Computed values

HSE03 run on Ga2PAs in Pmc21 finished: calculated band gap = 1.57 eV; vs expt.: Ga2PAs (alloy, F-43m): band gap 2.0 eV (300 K)
r2SCAN+SOC run on LaGa2Ge2 in P-3m1, (11-20) surface, 8.8 Å film finished: density of states within about 0.2 eV of the Fermi level = 0.529 states/eV per atom
DFT (PBEsol) run on monoclinic Sn5GeSe6 in C2/m, point defect Sn_Se⁰ (site 1 of 2), 36-atom supercell, referenced to the pure elements (remark: doubtful: the cell's symmetry or starting geometry may have kept it from a lower structure) finished: formation energy = 1.66 eV
GAM run on Ga2AlAs3 in P31m, (10-10) surface, 6.0 Å film (remark: doubtful: it includes the strain energy of another functional's geometry) finished: surface energy = 0.52 J/m2